Computed values

r2SCAN gives MnO₄Rh (I4₁md) a ΘCW of -11 K.
r²SCAN+SOC gives Al₂CoIr₂PdTi₂ (P-4m2) a Co orbital magnetic moment (spin quantization axis along c) of 0.029 μB and a μ_orb of Co (spins ∥ a) of 0.031 μB.
r2SCAN gives LaScIr (Pnma) an electric field gradient Vzz at Ir of 44.0 ×10²¹ V/m², a η of the EFG at Ir of 0.13, an abs(CQ) for Ir of 867 MHz and a highest zero-field quadrupole resonance frequency of the Ir nuclei of 435 MHz.
r²SCAN+rVV10 with HSE06 band edges gives Mo0.75W0.25Se2 on BiITe a conduction band offset Ec(top layer) − Ec(bottom layer) of 0.982 eV.
revPBE predicts that C15 HfV₂ has a bulk modulus B of 128 GPa. Experimentally, it has a bulk modulus of 117 GPa (sound velocity).
HSE06 gives AgBr₆CrRb (P312) a largest unsigned sphere-projected magnetic moment among chromium sites of 3.02 μB, a largest unsigned sphere-projected magnetic moment among silver sites of 0.29 μB and a largest unsigned sphere-projected magnetic moment among bromine sites of 0.18 μB.
r2SCAN gives a Fe₃Si contact on Si(110) a γ_int of 1.23 J/m^2.
HSE06+SOC gives electrons in the conduction band of F₁₃Hf₂Na₅ (C2/m) a maximum PF/τ at 300 K of 4.3 ×10¹⁰ W/(m K² s).